First-principles data

* SnS₂ (space group Pnnm): DFT (LDA) (remark: doubtful: it relaxed to a cell whose proportions differ from the given one's by over 8%) volume 23.1 Å³ per atom
* Mg₂Cd₂Zn₂Se₃S₃ (space group P1): DFT (PBEsol) volume 23.7 Å³ per atom
* BSi₂P (space group I-42d), pressurized to 12 GPa: PET-OMAD-S (machine-learned potential) volume 13.8 Å³ per atom
* CoInSi (space group P2₁/m), +2% (010) biaxial strain: hybrid DFT (HSE06) volume 15.5 Å³ per atom
* TiRhBi (space group F-43m): DFT (LDA) volume 19.3 Å³ per atom
* In₄NSb₃ (space group P3m1): PET-MAD-S 1.6 (machine-learned potential) volume 29.7 Å³ per atom
* AgCuIn₂Se₂S₂ (space group P1): DFT (r2SCAN) volume 24.5 Å³ per atom
* Cs₂AgBiCl₆ double perovskite (space group Fm-3m), -2.4% (001) biaxial strain: mBEEF volume 32.2 Å³ per atom; vs expt.: unstrained Cs2AgBiCl6 (Fm-3m): volume 31.43 Å³/atom (293 K, diffraction)
* rhombohedral LaCuO₃: WC volume 11.4 Å³ per atom; vs expt.: volume 11.54 Å³/atom (diffraction)
* TaNiCoCu₃ (space group R3m): MACE-MPA-0 (machine-learned potential) volume 12.4 Å³ per atom
* Sr₂Ru₄Ge₂AsP (space group Amm2), +2% (100) biaxial strain: DFT (PBEsol) volume 18.8 Å³ per atom
* Ta₂WCN₂ (space group Cm): SG4 volume 10.6 Å³ per atom
* Fe₃S₄ (space group Fd-3m), pressurized to 5 GPa: DFT (r2SCAN) (remark: doubtful) volume 15.1 Å³ per atom; vs expt.: Fe3S4 (R-3m) at ambient pressure: volume 17.13 Å³/atom (diffraction)
* TiAg2 (space group P6/mmm): optB88-vdW volume 17.1 Å³ per atom
* MgAl₂O₄ spinel (space group Fd-3m): hybrid DFT (HSE06) volume 9.4 Å³ per atom; vs expt.: volume 9.42 Å³/atom (diffraction)
* Rb₃Cd₂Cl₇ (space group I4/mmm): DFT (r2SCAN) volume 30.1 Å³ per atom
* Ca₄AsP₁₁ (space group P1), +1% (100) biaxial strain: DFT (r2SCAN) volume 22.8 Å³ per atom
* Cd₄SnTe₅ (space group I4/mmm): PET-OMat-S (machine-learned potential) volume 29.6 Å³ per atom
* AlPt2Si2 (space group C2/m): r2SCAN+SOC volume 16.0 Å³ per atom
* Rb₃MoO₃F₃ (space group R3): MACE-MPA-0 (machine-learned potential) volume 20.5 Å³ per atom
* CuCd₂InSe₄ (space group Cm), +1% (010) biaxial strain: DFT (PBEsol) volume 26.3 Å³ per atom
* Y₂O₂Se (space group P-3m1), +2.4% (0001) biaxial strain: DFT (LDA) volume 17.0 Å³ per atom
* B₅N₂PAs₂ (space group R3m): DFT (r2SCAN) volume 10.2 Å³ per atom
* Y₂ZrC₃ (space group I4/mmm): MACE-MPA-0 (machine-learned potential) volume 15.4 Å³ per atom
* Al₄NP₂As (space group Pmm2): GFN1-xTB (tight binding) volume 18.9 Å³ per atom
* FeGe2 (space group I4/mcm), at 6 GPa: DFT (r2SCAN) volume 13.6 Å³ per atom
* Sr₂CaBN₃ (space group P4/mmm): DFT (PBEsol) volume 16.2 Å³ per atom
* LiCa2NTe (space group P4/mmm): DFT (r2SCAN) volume 20.4 Å³ per atom
* K₃LuBrCl₅ (space group P1): DFT (PBEsol) volume 31.9 Å³ per atom
* Ca₂MoO₅ (space group C2), pressurized to 6 GPa: hybrid DFT (HSE06) volume 14.1 Å³ per atom
* A15 V₃Pt, uniaxial [110] strain of +0.75%: hybrid DFT (HSE06) volume 13.6 Å³ per atom; vs expt.: unstrained V3Pt (Pm-3n): volume 13.89 Å³/atom (diffraction)
* In₅As₃SO₂ (space group Pmm2), uniaxial [100] strain of +1.6%: DFT (r2SCAN) volume 26.4 Å³ per atom